Q: What does DFT (PBEsol) give for Mg3MnO4 (C2/m, monoclinic)?
A: The largest local magnetic moment (spin contribution) is 4.032 μB.

Q: What does DFT (PBEsol) give for Y incorporated on the Ca sublattice (Y_Ca) in anhydrite (CaSO4) (Cmcm, orthorhombic) (25% Y doping) (remark: doubtful)?
A: The largest local magnetic moment (spin contribution) is 0.562 μB.

Q: What does DFT (r2SCAN) give for rock-salt EuO (1 1 0) (film thickness 5.3 Å)?
A: The largest local magnetic moment (spin contribution) is 6.701 μB.

Task: estimate the DFT (r2SCAN) result for monoclinic NaNiO2.
Answer: largest local magnetic moment (spin contribution) 0.848 μB
In experiments on it, the ordered moment is 1 μB (monoclinic Jahn-Teller distorted layered structure, powder, for Ni, neutron diffraction).

Task: estimate the DFT (PBEsol) result for MgNi2O3 (P-3m1).
Answer: largest local magnetic moment (spin contribution) 0.318 μB

Q: What does RPBE give for MnNiF4 (Cmmm)?
A: The largest local magnetic moment (spin contribution) is 4.462 μB.

Q: What does DFT (LDA) give for a neutral Y vacancy in Y3SiF5 (P-62m) (27-atom cell)?
A: The largest local magnetic moment (spin contribution) is 0.246 μB.

Task: estimate the DFT (PBE) result for LiRhF6 (R-3).
Answer: largest local magnetic moment (spin contribution) 1.156 μB

Task: estimate the vdW-DF-C09 result for TaTiO4 (0 1 0) (Cmmm, orthorhombic) (film thickness 3.4 Å).
Answer: largest local magnetic moment (spin contribution) 1.012 μB

Q: What does hybrid DFT (HSE06) give for epsilon-FeSi (0 0 1) (film thickness 6.6 Å)?
A: The largest local magnetic moment (spin contribution) is 2.742 μB.

Task: estimate the WC result for Ba2TiVO6 (P4/mmm, tetragonal) (remark: doubtful: the smearing may have much effect on the result).
Answer: largest local magnetic moment (spin contribution) 0.782 μB

Task: estimate the DFT (r2SCAN) result for MnZn4Se5 (11-20) (R3m, rhombohedral) (film thickness 6.1 Å).
Answer: largest local magnetic moment (spin contribution) 4.328 μB

Task: estimate the WC result for CdCr2Se4 (I41/amd, tetragonal).
Answer: largest local magnetic moment (spin contribution) 2.806 μB

Q: What does r2SCAN+rVV10 give for a sheet of H2NiO2 (P-3m1) (2 layers)?
A: The largest local magnetic moment (spin contribution) is 1.686 μB.

Q: What does r2SCAN+rVV10 give for a two-dimensional structure of VOBr (Pmmn, orthorhombic) (2-layer stack)?
A: The largest local magnetic moment (spin contribution) is 1.516 μB.

Q: What does DFT (PBE) give for Se incorporated on the N sublattice (Se_N) (site 1 of 2) in beta-Si3N4 (sublattice concentration 1/16)?
A: The largest local magnetic moment (spin contribution) is 0.050 μB.

Q: What does DFT (LDA) give for vanadium incorporated on the Ge sublattice (site 2 of 3) in Ge3Si3N8 (Cc, monoclinic) (sublattice concentration 1/6)?
A: The largest local magnetic moment (spin contribution) is 0.902 μB.

Task: estimate the DFT (PBE) result for a sheet of MnPS3 (remark: not the ground state).
Answer: largest local magnetic moment (spin contribution) 4.079 μB

Task: estimate the DFT (PBEsol) result for a two-dimensional structure of GeCrTe3.
Answer: largest local magnetic moment (spin contribution) 2.988 μB

Q: What does DFT (LDA) give for a (0001)-oriented slab of Ag (about 14 Å thick, with nickel in place of the outermost silver) (remark: doubtful)?
A: The largest local magnetic moment (spin contribution) is 0.636 μB.

Task: estimate the DFT (r2SCAN) result for N incorporated on the O sublattice (N_O) in Na2MoO4 (I41/amd, tetragonal) (sublattice concentration 1/16) (remark: doubtful).
Answer: largest local magnetic moment (spin contribution) 0.552 μB

Task: estimate the DFT (PBE) result for Zn incorporated on the Al sublattice (Zn_Al) in In3AlO6 (R3, rhombohedral) (sublattice concentration 1/4).
Answer: largest local magnetic moment (spin contribution) 0.097 μB

Task: estimate the WC result for BaSrMn2O6 (P63/mmc, hexagonal) (remark: not the ground state).
Answer: largest local magnetic moment (spin contribution) 2.425 μB

Task: estimate the RPBE result for a two-dimensional structure of BC8 (far configuration).
Answer: largest local magnetic moment (spin contribution) 0.003 μB

Task: estimate the DFT (PBEsol) result for MnTi2SnO6 (R3, rhombohedral).
Answer: largest local magnetic moment (spin contribution) 4.378 μB

Q: What does DFT (PBE) give for BaMoAsPO8 (Cm, monoclinic)?
A: The largest local magnetic moment (spin contribution) is 1.010 μB.

Task: estimate the RPBE result for AuBe5-type ZrNi5 (F-43m, cubic).
Answer: largest local magnetic moment (spin contribution) 0.290 μB

Q: What does DFT (PBE) give for Cl incorporated on the Se sublattice (Cl_Se) (6-fold site) in BaTiSe2H2 (Pmm2, orthorhombic) (sublattice concentration 1/8)?
A: The largest local magnetic moment (spin contribution) is 0.290 μB.

Q: What does rev-vdW-DF2 give for a neutral native Ge interstitial (Ge_i) in hexagonal Ge2Bi2Te5 (36-site supercell)?
A: The largest local magnetic moment (spin contribution) is 0.003 μB.

Task: estimate the DFT (PBEsol) result for the (010) surface of CrF2 (P21/c) (4.6 Å film).
Answer: largest local magnetic moment (spin contribution) 3.010 μB

Q: What does DFT (LDA) give for FeNiI4 (P21/m, monoclinic)?
A: The largest local magnetic moment (spin contribution) is 3.492 μB.

Q: What does HSE03 give for neutral antisite Sb on the Ga sublattice (Sb_Ga) in GaBSb2 (P-4m2, tetragonal) (64-site supercell)?
A: The largest local magnetic moment (spin contribution) is 0.001 μB.